## Ca2Sc3GaB4O14 (space group R3)
DFT-r2SCAN results
mean atomic volume: 15.1 Å3/atom

## WNb2Ta3C6 (space group P3m1, #156)
DFT-r2SCAN results
mean atomic volume: 11.1 Å3/atom

## Ni4RuCo3Si4 (space group P-1, #2)
DFT-r2SCAN results
mean atomic volume: 10.9 Å3/atom

## ZnCd3Se2Te2 (space group R3m, #160)
DFT (LDA) results
mean atomic volume: 28.3 Å3/atom

## PtTiGeSi (space group P4mm)
DFT-r2SCAN results
mean atomic volume: 15.3 Å3/atom

## Cd3Dy (space group I4/mmm), -2.4% uniaxial strain along [110]
DFT-PBEsol results
mean atomic volume: 22.1 Å3/atom

## Ag5PO4Se (space group P4/nmm, #129)
DFT-r2SCAN results
mean atomic volume: 15.6 Å3/atom

## Pd9MnTa2 (space group P4/mmm, #123)
r²SCAN+rVV10 results
mean atomic volume: 15.0 Å3/atom

## Ba3Ag2P4 (space group C2/m)
DFT-PBEsol results
mean atomic volume: 24.2 Å3/atom

## B1 GaAs
GFN1-xTB (tight binding) results
mean atomic volume: 19.7 Å3/atom
experiment: GaAs (F-43m): volume 22.59 Å³/atom (diffraction)

## Hg2Mg4S5Se (space group P3m1, #156)
DFT-r2SCAN results
mean atomic volume: 24.3 Å3/atom

## orthorhombic perovskite VCaO3
r²SCAN+rVV10 results
mean atomic volume: 10.5 Å3/atom